Simulation summary

Q: What does DFT (PBEsol) give for the (010) surface plane of ordered Sb2Se1.5Te1.5 (C2/m) (4.1 Å thin film)?
A: The calculated minimum direct energy gap is 1.375 eV.

Task: estimate the PET-OMat-S (machine-learned potential) result for a neutral C vacancy (site 2 of 4) in Sn2Si3C4Ge (Cm) (30-atom cell, from the pure elements).
Answer: formation energy 1.00 eV

Task: estimate the PBE+D3(BJ) result for WMoS4 (Cm) (remark: doubtful).
Answer: effective mass of electrons 0.58 m₀

Task: estimate the hybrid DFT (HSE06) result for a sheet of alpha-SnSe (Pnma) (4 layers) (remark: doubtful: the step to a band edge, which was taken from another method's bands, may not hold here).
Answer: electron affinity (EA) 3.45 eV
Measurements on SnSe (orthorhombic (GeS-type, Pnma)) find an electron affinity of 4.03 eV ((100) face, photoemission plus optical absorption).

Q: What does DFT (PBE) give for a manganese substitutional on cobalt in NbCo2 (I41/amd) (25% Mn doping, -1% biaxial strain in the (001) plane)?
A: The near-Fermi-level density of states (DOS, window half-width ≈ 0.4 eV) is 1.297 states/eV per atom, the spin polarization near the Fermi level is 5.33 %, the net spin magnetization integrated over the cell is 1.99 μ_B and the largest atomic spin magnetic moment is 1.728 μ_B.

Q: What does EAM (force field) give for MoPb2 (P6422)?
A: The single-crystal elastic constant C11 is 139.2 GPa, the single-crystal elastic constant C12 is 85.46 GPa, the single-crystal elastic constant C13 is 59.49 GPa, the single-crystal elastic constant C33 is 141.6 GPa and the single-crystal elastic constant C44 is -37.14 GPa.

Task: estimate the r²SCAN+D3(BJ) result for Ge substituting for N (next to 3 Al and 1 Ga) in GaAlNP (Pm) (1 in 8).
Answer: near-Fermi-level density of states (DOS, window half-width ≈ 0.4 eV) 0.123 states/eV per atom

Q: What does DFT (PBE) give for zincblende Si0.5Ge0.5?
A: The bulk modulus is 71 GPa.

Q: What does MACE-MPA-0 (machine-learned potential) give for a carbon substitutional on nitrogen (next to 3 Al and 1 Sc) in ordered Sc0.25Ga0.25Al0.5N (Pm) (biaxial ε∥ = +3% in (010) ∥ {11-20}_hex of the parent lattice, 1 of every 16)?
A: The substitutional energy is 3.05 eV.

Q: What does DFT (PBE) give for the (001) surface plane of ZrGeSi (C2/c) (6.8 Å thin film)?
A: The near-Fermi-level density of states (DOS, window half-width ≈ 0.2 eV) is 0.716 states/eV per atom.

Q: What does DFT (PBE) give for the (001) surface plane of holmium nitride (HoN) (Fm-3m) (4.8 Å thin film)?
A: The near-Fermi-level density of states (DOS, window half-width ≈ 0.2 eV) is 2.096 states/eV per atom, the spin polarization near the Fermi level is -97.78 % and the largest atomic spin magnetic moment is 3.956 μ_B.

Task: estimate the PBEsol+D3(BJ) result for CdI2-type MgBr2 (P-3m1).
Answer: formation energy from the elements -1.91 eV atom⁻¹
As measured, MgBr2 (P-3m1) has a formation enthalpy of -524.3 kJ/mol (hexagonal, 298 K).